First-principles data

We ran DFT (LDA) on Hf₂CrMn in Fm3̄m, no. 225 (ε_[111] = -3%, uniaxial) and found that its DOS within ~0.2 eV of E_F is 1.409 states/eV per atom, its average v_F is 3.384 10⁵ m/s, its near-E_F spin polarization is -39.78 %, its largest local magnetic moment (spin contribution) is 1.328 Bohr magnetons, its E(ε) − E(0) is 6.283 meV atom⁻¹ and its uniaxial stress (tension positive) is -3.936 GPa. When ZrTa₂SnSe₈ in P2/m, no. 10 (+2% [010] uniaxial strain, lateral dimensions fixed) is calculated with rev-vdW-DF2, the E(ε) − E(0) is 2.560 meV atom⁻¹ and the uniaxial stress (tension positive) is 1.695 GPa. When Y₂Pt₂In in P4/mbm, no. 127 is calculated with DFT (r2SCAN) (remark: doubtful), the DOS within ~0.2 eV of E_F is 0.497 states/eV per atom. We ran r2SCAN+D3(BJ) on C3H20N4S10 in Fmm2 (at 0.5 GPa) (remark: without LO-TO splitting) and found that its highest-frequency Γ mode without LO–TO splitting is 3207 cm⁻¹. We ran DFT (r2SCAN) on Co7Pd in P-6m2 (-0.5% biaxial strain in the (10-10) plane) and found that its calculated bandgap is 0.00 eV. We ran DFT (PBEsol) on Rb₂CaCl₂I₂ in I4/mmm, no. 139 and found that its lowest zone-centre optic mode frequency (negative when imaginary) is 30.46 cm⁻¹. We ran r2SCAN+D3(BJ) on CCl₂OS in P2₁/c, no. 14 and found that its heat of formation is -0.54 eV atom⁻¹. When Co₃NiAl₆ in Amm2, no. 38 (in the unit cell of Ru₃NiAl₆) is calculated with DFT (PBEsol), the DOS within ~0.2 eV of E_F is 0.501 states/eV per atom, the near-E_F spin polarization is -4.13 % and the largest local magnetic moment (spin contribution) is 0.638 Bohr magnetons. When Sn2BO3Br in P321 (on the lattice of Pb2BO3Br) is calculated with hybrid DFT (HSE06), the calculated bandgap is 3.56 eV. We ran rev-vdW-DF2 on Ba₅Se₂I₆ in C2/m, no. 12 and found that its heat of formation is -2.03 eV atom⁻¹. When C₅H₅NO₃S in P2₁/c, no. 14 (4 GPa) is calculated with HSE06+D3(BJ), the cell volume per atom is 8.4 Å³/atom. In the lab, C5H5NO3S (P21/c) at ambient pressure shows a volume of 10.26 Å³/atom (298 K, diffraction). When V₂AgO₆ in P1̄, no. 2 (4 GPa) is calculated with DFT (r2SCAN), the net magnetic moment μ is 0.02 μB per atom.